Simulation summary

Task: estimate the r2SCAN+D4 result for C8H6S2 (space group P21/c).
Answer: calculated electronic band gap 2.73 eV

Q: What does DFT-PBEsol give for La2PdAs2 (space group P63/mmc) (pressurized to 1 GPa)?
A: The calculated electronic band gap is 0.00 eV.

Task: estimate the DFT-PBEsol result for Fe2PtAu3Ir2 (space group Pmmm) (biaxial ε_∥ = +1.6%, (010) plane).
Answer: calculated electronic band gap 0.00 eV

Task: estimate the TASK result for SiO2 (space group P6322) ([0001] axis strained uniaxially by -0.8%).
Answer: calculated electronic band gap 8.59 eV
Experimentally, unstrained SiO2 (phase not stated) has a band gap of 9.0 eV (300 K).

Q: What does mTASK give for InSiO3 (space group P-31m)?
A: The calculated electronic band gap is 3.50 eV.

Task: estimate the HSE06+D3(BJ) result for C8H8I4 (space group P21/c) ([010] axis strained uniaxially by +2%).
Answer: calculated electronic band gap 3.49 eV

Q: What does DFT-HSE06 give for HfWSi2C4 (space group P3m1) (P3m1 atomic arrangement with 40% mixed pairs)?
A: The calculated electronic band gap is 0.00 eV.

Q: What does DFT-HSE06 give for AgCu (space group P4/mmm) ([110] axis strained uniaxially by -2.25%)?
A: The calculated electronic band gap is 0.00 eV.

Q: What does BLYP give for VIr4Pd3 (space group I4/mmm)?
A: The calculated electronic band gap is 0.00 eV.

Task: estimate the DFT-HSE06 result for Dy2BiO2 (space group I4/mmm) (pressurized to 5 GPa).
Answer: calculated electronic band gap 0.00 eV
As measured, Dy2BiO2 (ThCr2Si2 type, I4/mmm) at ambient pressure has a band gap of 0 eV (a metal, no gap).

Task: estimate the RS-DDH result for NiO (space group R-3m) ([1-100] axis strained uniaxially by -0.75%) (remark: doubtful: the step to a band edge, which was taken from another method's bands, may not hold here).
Answer: calculated electronic band gap 2.78 eV
Experiment gives unstrained NiO (R-3m) a band gap of 3.5 eV (4 K, optical reflectivity).

Q: What does DFT-r2SCAN give for Mg4Zn3CdSe8 (space group C2) (uniaxial strain ∥ [001]: +4.5%, transverse dimensions constant)?
A: The calculated electronic band gap is 2.15 eV.

Q: What does DFT-r2SCAN give for HfZrSi2O8 (space group P-42m)?
A: The calculated electronic band gap is 3.05 eV.

Task: estimate the PBEsol+D4 result for C2H2N2O (space group Pnma).
Answer: calculated electronic band gap 3.73 eV

Task: estimate the TM result for UFeAl (space group P-62m) (remark: doubtful).
Answer: calculated electronic band gap 0.00 eV

Task: estimate the DFT-PBEsol result for CaMg2Pt (space group Cmcm).
Answer: calculated electronic band gap 0.00 eV

Task: estimate the HSEsol+SOC result for Cu5PO4Te (space group P4/nmm).
Answer: calculated electronic band gap 1.96 eV

Q: What does mBEEF give for Sr2IrPt3In4 (space group P-4m2) (at 6 GPa)?
A: The calculated electronic band gap is 0.00 eV.

Task: estimate the DFT-r2SCAN result for Hg5Zn2Se3Te4 (space group R3m) (on the lattice of Cd5Zn2Se3Te4).
Answer: calculated electronic band gap 0.00 eV

Q: What does DSH give for Hf2SiGeO8 (space group I-4m2)?
A: The calculated electronic band gap is 8.18 eV.

Q: What does DFT-HSE06 give for Ba4Pd4Li3CdZn4 (space group R3m)?
A: The calculated electronic band gap is 0.00 eV.

Q: What does AM05 give for HfSTe (space group F-43m)?
A: The calculated electronic band gap is 0.00 eV.

Task: estimate the r2SCAN+rVV10 result for Sr2Au4AgSn3 (space group P-4m2) (biaxial ε_∥ = +2%, (001) plane).
Answer: calculated electronic band gap 0.00 eV

Task: estimate the B3LYP result for AgBi3O6 (space group P2/m).
Answer: calculated electronic band gap 1.94 eV

Task: estimate the LAK result for YAgSSe (space group P21) (at 2 GPa).
Answer: calculated electronic band gap 1.62 eV

Task: estimate the DFT-r2SCAN result for SnSi5 (space group C222) (with the lattice vectors of GeSi5).
Answer: calculated electronic band gap 0.37 eV

Task: estimate the DFT-HSE06 result for CuAg2N (space group C2/m) (on the lattice of CuAg2O).
Answer: calculated electronic band gap 0.00 eV

Task: estimate the optB88-vdW result for Ag2Cd2InGa (space group Pm) (biaxial ε_∥ = +3.6%, (001) plane).
Answer: calculated electronic band gap 0.00 eV

Task: estimate the DFT-HSE06 result for ZrSn3Se6Te2 (space group P3m1).
Answer: calculated electronic band gap 0.00 eV

Q: What does DFT-PBEsol give for Sr2LuInTe4 (space group P2/m) (at 2 GPa)?
A: The calculated electronic band gap is 0.00 eV.

Task: estimate the DFT-HSE06 result for TiGeSe (space group P4/nmm) (on the lattice of HfGeSe).
Answer: calculated electronic band gap 0.00 eV

Task: estimate the DFT-HSE06 result for B4P3As (space group I-42m) (-2% uniaxial strain along [001]).
Answer: calculated electronic band gap 1.55 eV